Computed values

PtCaRa2O6 in Fm-3m, No. 225, chlorine-for-oxygen substitution, 1 in 24 by DFT-r2SCAN -> unit cell dimension a 8.551 Å, mean distance between the dopant and the closest atom 2.265 Å, change in average atomic volume 2.997 %
monoclinic silver(I) carbonate, beryllium-for-carbon substitution, 1 in 6 by DFT-r2SCAN -> unit cell dimension a 3.218 Å, cell parameter along the b axis 9.709 Å, unit cell dimension c 4.863 Å, avg. dopant–NN distance (3 neighbors) 1.533 Å, change in average atomic volume 0.827 %
ZnCaBa in I4mm, No. 107 by DFT-r2SCAN -> unit cell dimension a 3.927 Å, unit cell dimension c 14.11 Å, mass density 3.705 g cm⁻³, mean nearest-neighbor separation 3.285 Å, closest atom–atom distance 3.175 Å
1T-vanadium(IV) selenide, tantalum-for-vanadium substitution, 1 in 9 by rVV10 -> unit cell dimension a 3.447 Å, unit cell dimension c 6.179 Å, avg. dopant–NN distance (6 neighbors) 2.591 Å, change in average atomic volume 1.717 %
Cd2RuC6N6 in P-31m, No. 162, mercury-for-cadmium substitution, 1 in 6 by DFT-HSE06 -> unit cell dimension a 6.417 Å, unit cell dimension c 6.588 Å, avg. dopant–NN distance (6 neighbors) 2.417 Å, change in average atomic volume 0.454 %
filled skutterudite Pt4SrGe12 by DFT-r2SCAN -> unit cell dimension a 8.683 Å [experiment: a = 8.66 Å (filled skutterudite)]
YbH2O2Cl in P21/m, No. 11 by DFT-r2SCAN -> unit cell dimension a 6.173 Å, cell parameter along the b axis 3.552 Å, unit cell dimension c 6.619 Å [experiment: a = 6.173, b = 3.526, c = 6.541 Å (single crystal, 141 K, single-crystal X-ray diffraction, on the paper's own axes)]
AlGa7As8 in R3, No. 146, indium-for-gallium substitution (site 3 of 3), 1 in 14 by DFT-r2SCAN -> unit cell dimension a 9.904 Å, unit cell dimension c 12.09 Å, avg. dopant–NN distance (4 neighbors) 2.636 Å, change in average atomic volume 1.359 %
AgGaO2 in Pna21, Pb substituting for Ga, 1 in 8 by DFT-r2SCAN -> unit cell dimension a 5.621 Å, cell parameter along the b axis 7.194 Å, unit cell dimension c 5.565 Å, avg. dopant–NN distance (4 neighbors) 2.158 Å, change in average atomic volume 3.136 %
Cu2MnMgS4 in I-42m, No. 121, silver-for-copper substitution, 1 in 8 by DFT-PBEsol -> unit cell dimension a 5.350 Å, unit cell dimension c 10.46 Å, avg. dopant–NN distance (4 neighbors) 2.447 Å, change in average atomic volume 1.656 %
orthorhombic copper zinc silicon selenide, tellurium-for-copper substitution, 1 in 8 by DFT-r2SCAN -> unit cell dimension a 7.743 Å, cell parameter along the b axis 6.803 Å, unit cell dimension c 6.614 Å, change in average atomic volume 3.016 %
Al2InSc3N6 in Pm, No. 6 by DFT-r2SCAN -> unit cell dimension a 5.358 Å, cell parameter along the b axis 3.106 Å, unit cell dimension c 7.624 Å
TiAl7 in C2/m, Ta substituting for Ti, 1 in 9 by DFT-PBEsol -> unit cell dimension a 4.982 Å, cell parameter along the b axis 2.875 Å, unit cell dimension c 18.26 Å, avg. dopant–NN distance (12 neighbors) 2.834 Å, change in average atomic volume 0.141 %
FeRbS2 in C2/m, No. 12, bromine-for-sulfur substitution (2-fold site), 1 in 20 by DFT-PBEsol -> unit cell dimension a 8.518 Å, cell parameter along the b axis 11.43 Å, unit cell dimension c 5.170 Å, avg. dopant–NN distance (2 neighbors) 2.426 Å, change in average atomic volume 1.296 %
Ti2ScBa3O9 in P-3m1, No. 164, tin-for-titanium substitution, 1 in 4 by DFT-r2SCAN -> unit cell dimension a 5.772 Å, unit cell dimension c 7.079 Å, avg. dopant–NN distance (6 neighbors) 2.065 Å, change in average atomic volume 1.784 %
CoSr2O2Cl2 in I4/mmm, No. 139, iron-for-cobalt substitution, 1 in 5 by DFT-r2SCAN -> unit cell dimension a 4.040 Å, unit cell dimension c 15.25 Å, avg. dopant–NN distance (4 neighbors) 1.995 Å, change in average atomic volume 0.166 %